DFT results

formula & space group & case & method & remark & result & lab value \\
\hline
monoclinic Co3NiSiGe & #6 & - & DFT-PBEsol & - & mean atomic volume 10.8 A^3/atom & - \\
cubic scandium mononitride & - & - & DFT-PBE & - & bulk modulus B 199 GPa & bulk modulus = 221 GPa (powder, synchrotron XRD in a diamond anvil cell to 53.9 GPa) \\
cubic Li3Au & #225 & neutral vacancy on the Li sublattice (V_Li) (next to 4 Au and 4 Li), 32-atom simulation cell & DFT-PBEsol & - & average outward relaxation of the first-neighbor shell around the defect -0.341 Å; maximum atomic displacement in the host lattice 0.741 Å & - \\
Mg2CdZnO4 & P4/mmm & P substituting for O (next to 2 Cd and 4 Mg), 1 in 16 & HSEsol & - & calculated energy gap between occupied and unoccupied states 0.273 eV; M_tot per cell 1 μB; maximum spin magnetic moment on a single atom 0.241 μB & - \\
monoclinic ZrTiPt2Si4 & #6 & - & rSCAN & - & average DOS within approximately ±0.4 eV of the Fermi level 0.427 states/eV per atom & - \\
tetragonal RuNiCu3 & #107 & (110) surface, 5.3 Å slab & DFT (LDA) & - & average DOS within approximately ±0.2 eV of the Fermi level 1.241 states/eV per atom & - \\
monoclinic YScF6 & #5 & - & DFT-PBEsol & - & lattice parameter a 5.937 Å; unit-cell parameter b 5.937 Å; length of lattice vector c 8.345 Å; crystallographic density D_x 2.798 g cm⁻³; avg. NN distance r_NN 2.058 Å; Sc–neighbour distance averaged over the 6 closest atoms 2.063 Å & - \\
triclinic Fe4Sb3AsS4 & #1 & - & PET-OMat-S (machine-learned potential) & - & E_f -0.37 eV/atom & - \\
monoclinic TiSi2O6 & #15 & (001) surface, 5.0 Å slab & DFT-PBE & - & avg. NN distance r_NN 1.659 Å; slab thickness between the outermost nuclei 6.168 Å; shortest interatomic distance 1.544 Å & - \\
Ru2GeSi & P21 & (001) surface, 9.5 Å film & HSE03 & doubtful: the step to a band edge, which was taken from another method's bands, may not hold here & CBM depth below vacuum 4.59 eV & - \\
MoSi2-type Au2Al & - & (001) surface, 4.4 Å slab & DFT-PBE & - & calculated E_gap 0.00 eV & bulk Au2Al (phase not stated): band gap = 0 eV (metallic, no gap) \\
monoclinic WMo2S6 & #8 & - & optB86b-vdW & - & calculated minimum direct band gap 1.228 eV & - \\